Calculated properties

Task: estimate the r²SCAN+rVV10 result for tetragonal K<sub>2</sub>AuCl<sub>4</sub> (space group P4/mmm).
Answer: cell volume per atom 28.9 Å3/atom

Task: estimate the r2SCAN meta-GGA result for tetragonal Co<sub>2</sub>NiPd (space group P4/nmm).
Answer: cell volume per atom 11.8 Å3/atom

Q: What does r²SCAN+rVV10 give for orthorhombic Cs<sub>2</sub>NaCaBr<sub>5</sub> (space group Cmc2<sub>1</sub>)?
A: The cell volume per atom is 36.1 Å3/atom.

Task: estimate the r2SCAN meta-GGA result for cubic Tm<sub>3</sub>Ru<sub>4</sub>Ge<sub>13</sub> (space group Pm-3n).
Answer: cell volume per atom 17.9 Å3/atom

Task: estimate the r²SCAN+U+rVV10 result for monoclinic AgFe<sub>2</sub>Cl<sub>8</sub> (space group C2/m).
Answer: cell volume per atom 25.8 Å3/atom

Task: estimate the r2SCAN meta-GGA result for NaTaSeS (space group P63mc).
Answer: cell volume per atom 18.9 Å3/atom

Q: What does r²SCAN+rVV10 give for trigonal Bi<sub>2</sub>TeSeCl<sub>2</sub> (space group P3m1)?
A: The cell volume per atom is 31.3 Å3/atom.

Q: What does r2SCAN meta-GGA give for tetragonal CoNi<sub>3</sub>Pt<sub>12</sub> (space group P4/mmm)?
A: The cell volume per atom is 14.4 Å3/atom.

Q: What does r2SCAN meta-GGA give for ZrRhGa5 (space group P4/mmm)?
A: The cell volume per atom is 16.8 Å3/atom.

Task: estimate the r2SCAN meta-GGA result for orthorhombic V<sub>3</sub>W<sub>2</sub>Cr (space group Cmmm).
Answer: cell volume per atom 14.0 Å3/atom

Task: estimate the r2SCAN meta-GGA result for trigonal Ba<sub>3</sub>InPu<sub>2</sub>O<sub>9</sub> (space group P-3m1).
Answer: cell volume per atom 16.1 Å3/atom

Q: What does r²SCAN+rVV10 give for K2PbSnTe4 (space group I-42m)?
A: The cell volume per atom is 35.4 Å3/atom.

Q: What does r2SCAN meta-GGA give for Ca2Rh4PdSb3 (space group P-4m2)?
A: The cell volume per atom is 20.2 Å3/atom.

Task: estimate the r²SCAN+U result for monoclinic Li<sub>2</sub>MnAlO<sub>4</sub> (space group P2<sub>1</sub>/c).
Answer: cell volume per atom 9.8 Å3/atom

Task: estimate the r2SCAN meta-GGA result for cubic K<sub>4</sub>HgPu<sub>3</sub>O<sub>12</sub> (space group Im-3m).
Answer: cell volume per atom 15.4 Å3/atom

Task: estimate the r2SCAN meta-GGA result for trigonal Ba<sub>2</sub>SrGa<sub>2</sub> (space group P-3m1).
Answer: cell volume per atom 38.5 Å3/atom

In the lab, Sn(SCN)2 (P-1) shows a volume of 19.85 Å³/atom (diffraction).
Q: What does r²SCAN+rVV10 give for triclinic tin dithiocyanate (space group P-1)?
A: The cell volume per atom is 19.5 Å3/atom.

Q: What does r2SCAN meta-GGA give for monoclinic Zr<sub>2</sub>TiIn (space group C2/m)?
A: The cell volume per atom is 21.4 Å3/atom.

Task: estimate the r2SCAN meta-GGA result for Hf7AuC5 (space group Cmcm).
Answer: cell volume per atom 14.4 Å3/atom

Task: estimate the r2SCAN meta-GGA result for monoclinic Ba<sub>5</sub>CaAu<sub>3</sub> (space group P2/m).
Answer: cell volume per atom 46.5 Å3/atom

Q: What does r²SCAN+rVV10 give for monoclinic RbTcBr<sub>5</sub> (space group C2/c)?
A: The cell volume per atom is 34.5 Å3/atom.

Task: estimate the r²SCAN+rVV10 result for monoclinic ZnSnSbAs (space group Cc).
Answer: cell volume per atom 27.9 Å3/atom

Q: What does r²SCAN+U give for trigonal TlFeNpO<sub>6</sub> (space group P-31c)?
A: The cell volume per atom is 13.1 Å3/atom.

Task: estimate the r2SCAN meta-GGA result for tetragonal Sc<sub>2</sub>Rh<sub>5</sub>InSi<sub>2</sub> (space group P4/mbm).
Answer: cell volume per atom 15.6 Å3/atom